DFT results

## wurtzite silicon carbide, initialized in the wurtzite phase
GGA-PBE results
calculated min. direct gap: 3.963 eV
experimental value: SiC (cubic, F-43m): smallest direct gap = 6.0 eV (300 K)

## Al1 As1 In1 P1 (space group R3m, No. 160), biaxial ε∥ = +1%, (0001) plane
GGA-PBEsol results
strain component in the direction normal to (0001): -0.571 %

## LiMg5O3F5 (space group R3m)
GGA-PBEsol results
electron effective mass: 0.47 m₀

## table salt (space group P63/mmc, No. 194)
GGA-PBE results
calculated min. direct gap: 4.836 eV
experimental value: NaCl (Fm-3m): band gap = 8.5 eV

## Ag2 Al1 Co1 (space group P4/mmm, No. 123)
r²SCAN results
average Fermi velocity: 3.331 10⁵ m/s

## Mo1 Se2 Te2 W1 (space group P3m1, No. 156), biaxial ε∥ = -1%, (0001) plane
optB88-vdW results
energy relative to the unstrained structure: 2.744 meV per atom
average in-plane stress (σxx + σyy)/2 (tensile > 0): -1.772 GPa

## Ge3 S1 Se1 Te1 (space group P3m1, No. 156)
r²SCAN results
formation energy from the elements: -0.1 eV atom⁻¹

## C6 Cr2 Ta3 Ti1 (space group P3, No. 143)
GGA-PBE results
mass per unit volume: 9.588 g cm⁻³
mean nearest-neighbour distance: 2.020 Å
unit cell dimension a: 5.140 Å
c lattice constant: 5.803 Å
average Ti-site bond length (6 nearest neighbors): 2.158 Å